First-principles data

## Ag₂CoSiO₄ in I4̄2m, #121
DFT-r2SCAN results
volume: 12.8 Å³ per atom

## Ti₂TaNbGe₂ in P4̄m2, #115, cell parameters taken from Sc₂TaNbGe₂
rev-vdW-DF2 results
density of states within about 0.2 eV of the Fermi level: 0.718 states/eV per atom

## AgInRuH₆ in P312, #149
DFT-PBEsol results
remark: doubtful: the gap is so narrow that the bands may be inverted
hole mass (harmonic mean over directions): 0.552 m_e

## TaGa in P2₁/m, #11
DFT-r2SCAN results
remark: doubtful
lattice constant c: 5.248 Å

## Heusler FeCo₂Ge in Fm3̄m, #225, uniaxial strain ∥ [110]: +2.4%
DFT (LDA) results
volume: 10.9 Å³ per atom

## GeSi₂ in P3m1, #156, uniaxial strain ∥ [0001]: +2.4%
HSEsol results
calculated smallest direct gap: 1.982 eV

## InAlSe₃ in R32, #155
DFT-PBEsol results
shear modulus (Hill average): 26.26 GPa
Young's modulus (Hill average): 70.23 GPa
elastic constant C11: 115.7 GPa
elastic constant C12: 62.23 GPa
elastic constant C13: 45.14 GPa
elastic constant C33: 112.7 GPa

## RuRhPtAl₃ in Amm2, #38, under biaxial strain of +3% in the (001) plane, other dimensions fixed
DFT-r2SCAN results
mean distance to the nearest neighbour: 2.612 Å
shortest distance from Rh to its first shell of neighbours: 2.606 Å
longest distance from Rh to its first shell of neighbours: 3.177 Å

## MgCd4Se5 in R3m, -2.4% biaxial strain in the (0001) plane
DFT (LDA) results
energy relative to the unstrained cell: 9.010 meV/atom
mean in-plane stress, positive in tension: -2.232 GPa

## HfTiZnIn in P4mm, #99, +2.4% equibiaxial strain in (001)
rev-vdW-DF2 results
density of states within about 0.2 eV of the Fermi level: 0.999 states/eV per atom
mean Fermi velocity: 2.390 10⁵ m/s
energy relative to the unstrained cell: 6.882 meV/atom
mean in-plane stress, positive in tension: 1.759 GPa

## silver indium telluride in P4̄m2, #115
DFT-PBEsol results
volume: 33.0 Å³ per atom
experimental value: AgInTe2 (I-42d): volume 33.02 Å³/atom (diffraction)

## SrMg₂As₂ in I4/mmm, #139
DFT-PBEsol results
elastic constant C33: 78.32 GPa
elastic constant C44: 1.55 GPa
median energy of the optical transitions: 3.249 eV
Poisson's ratio (Hill average): 0.372